Simulation summary

Crystal & Symmetry & Case & measured & Functional & Remark & Calculated energy band gap [eV] \\
\hline
(112̄0)-oriented hexagonal LaLuO₃ surface & P6₃/mmc, hexagonal & 7.6 Å film & LaLuO3 (Pnma): optical gap 5.6 eV (at an unstated temperature, on a single crystal) & WC & doubtful: the pseudopotential, basis or grid may have caused an error & 2.95 \\